DFT results

* tetragonal Na2CuPS4 (space group I-4): DFT-PBEsol frequency of the lowest Γ-point optical mode (negative values denote imaginary frequencies) 55.37 cm⁻¹, mean high-frequency relative permittivity 5.716, static refractive index n(0) averaged over directions 2.391, birefringence (ne − no) -0.096
* HfSi3C4 (space group Amm2): DFT-r2SCAN mean atomic volume 12 Å³ per atom
* Y2HfO3 (space group I4/mmm): DFT-r2SCAN D_calc 8.382 g/cm3, average nearest-neighbor distance ⟨dNN⟩ 2.311 angstrom, lattice parameter a 3.334 angstrom, c-axis lattice parameter 14.42 angstrom, mean distance d_avg of the 6 nearest atoms from the O site 2.380 angstrom
* tetragonal scandium hafnium aluminum nitride Sc2HfAlN (space group P4/mmm): MACE-MPA-0 (machine-learned potential) shear modulus (VRH average) 82.45 GPa, Young's modulus (Voigt–Reuss–Hill average) 202.0 GPa, elastic constant C11 203.8 GPa, elastic constant C12 73.11 GPa, elastic constant C13 72.86 GPa, elastic constant C33 264.4 GPa
* orthorhombic titanium nickel germanide TiNiGe (space group Pnma), biaxially strained by -1.5% in the (001) plane: DFT-r2SCAN lattice parameter a 6.135 angstrom, lattice parameter b 3.669 angstrom, c-axis lattice parameter 7.175 angstrom, D_calc 7.371 g/cm3, average nearest-neighbor distance ⟨dNN⟩ 2.421 angstrom, shortest Ti–neighbor distance in the first coordination shell 2.576 angstrom [observed: TiNiGe (Pnma): a = 6.244, b = 3.747, c = 7.147 Å (powder, experimental cell quoted from ICSD 53862, on the paper's own axes); unstrained TiNiGe (NiTiSi type, Pnma): density = 7.11 g/cm³ (293 K, X-ray density, X-ray diffraction)]
* cubic Sm2Rh6BC (space group Fm-3m): DFT-PBEsol formation energy from the elements -0.5 eV/atom
* Pt5Au (space group P4/mmm): DFT-r2SCAN (remark: without LO-TO splitting) top zone-centre optical mode 185 cm⁻¹
* MnFe2Ga (space group Fm-3m), on the lattice of MnFe2Si: HLE17 D(E) averaged from about 0.2 eV below to about 0.2 eV above EF 1.036 states/eV per atom, mean Fermi speed 2.467 10⁵ m/s, spin polarisation of the electronic states near the Fermi level -65.00 %, maximum site-projected spin moment 2.921 μ_B
* monoclinic calcium lead oxide Ca2Pb3O8 (space group C2/m), P = 15 GPa: HISS calculated minimum direct energy gap 3.781 eV
* monoclinic magnesium cadmium sulfide MgCd5S6 (space group Cm), -3.6% (010) biaxial strain, out-of-plane dimension fixed: DFT-PBEsol frequency of the lowest Γ-point optical mode (negative values denote imaginary frequencies) 30.09 cm⁻¹, mean high-frequency relative permittivity 5.837, static refractive index n(0) averaged over directions 2.416
* rhombohedral CaAgSI (space group R-3m): DFT (LDA) calculated E_gap 1.4 eV
* tetragonal lanthanum scandium gold silicide LaScAuSi2 (space group I-4m2): r2SCAN-L D(E) averaged from about 0.2 eV below to about 0.2 eV above EF 0.522 states/eV per atom
* tetragonal SbTe (space group I4/mmm): rVV10 frequency of the lowest Γ-point optical mode (negative values denote imaginary frequencies) 57.18 cm⁻¹
* VS (space group Pnma), +0.75% shear strain between [001] and [100]: HISS calculated E_gap 0.0 eV
* monoclinic ordered Sc0.5In0.25Al0.25N (space group Pm), uniaxial [010] strain of +2%, laterally clamped: DSH calculated E_gap 3.1 eV
* hcp Ru (space group P63/mmc), +2% uniaxial strain along [1-100]: PET-MAD-S 1.6 (machine-learned potential) frequency of the lowest Γ-point optical mode (negative values denote imaginary frequencies) 186.0 cm⁻¹
* BaMnWO6 (space group P312): DFT-HSE06 total magnetic moment per atom 0.3 Bohr magnetons per atom
* L12 FePt3 (space group Pm-3m): SCAN (remark: not the ground state) D(E) averaged from about 0.2 eV below to about 0.2 eV above EF 0.714 states/eV per atom, mean Fermi speed 4.372 10⁵ m/s, spin polarisation of the electronic states near the Fermi level -15.96 %, maximum site-projected spin moment 3.532 μ_B [observed: ordered moment = 3.3 μB (for Fe)]
* TiSiC2 (space group P-4m2), +2% uniaxial strain along [001]: DFT-r2SCAN frequency of the lowest Γ-point optical mode (negative values denote imaginary frequencies) 142.9 cm⁻¹
* CaBi2TiO6 (space group R3): MS1 mean atomic volume 14 Å³ per atom
* hexagonal ordered RbCd0.5Zn0.5Bi (space group P-6m2): PET-MAD-S 1.6+D3(BJ) (machine-learned potential) shear modulus (VRH average) 16.11 GPa, Young's modulus (Voigt–Reuss–Hill average) 39.44 GPa, elastic constant C11 63.85 GPa, elastic constant C12 19.85 GPa, elastic constant C13 11.40 GPa, elastic constant C33 25.58 GPa
* rhombohedral SrWO4 (strontium tungstate) (space group R-3m): DFT-r2SCAN calculated E_gap 2.0 eV
* trigonal ordered W0.5Mo0.5Se1.25Te0.75 (space group P3m1): optB88-vdW me* 0.79 m₀
* VB (space group I41/amd): OFR2 D(E) averaged from about 0.2 eV below to about 0.2 eV above EF 0.336 states/eV per atom
* monoclinic La4S2TeSeH4 (space group C2/m): DFT-r2SCAN frequency of the lowest Γ-point optical mode (negative values denote imaginary frequencies) 81.99 cm⁻¹, mean high-frequency relative permittivity 7.321, static refractive index n(0) averaged over directions 2.706
* hexagonal Zr4GaN2S (space group P-6m2): DFT-PBEsol mean atomic volume 15 Å³ per atom
* orthorhombic Sn3SeTe2 (space group Immm): DFT-r2SCAN D_calc 6.242 g/cm3, average nearest-neighbor distance ⟨dNN⟩ 3.084 angstrom, lattice parameter a 4.422 angstrom, lattice parameter b 6.272 angstrom, c-axis lattice parameter 13.24 angstrom, mean distance d_avg of the 6 nearest atoms from the Sn site 3.130 angstrom
* orthorhombic ordered Si0.5Sn0.5 (space group Pmma): DFT-r2SCAN mean atomic volume 27 Å³ per atom
* FeTi (space group R-3m): DFT-r2SCAN calculated E_gap 0.0 eV [observed: FeTi (CsCl type, Pm-3m): band gap = 0 eV (a metal, no gap)]
* tetragonal ordered YTiGe0.5Si0.5 (space group P4mm): DFT-PBEsol (remark: without LO-TO splitting) top zone-centre optical mode 294 cm⁻¹
* rhombohedral intermetallic Zr2Mo3Ir (space group R-3m): AM05 mean atomic volume 17 Å³ per atom
* monoclinic Al5N2SbP2 (space group Cm): DFT-HSE06 calculated E_gap 0.0 eV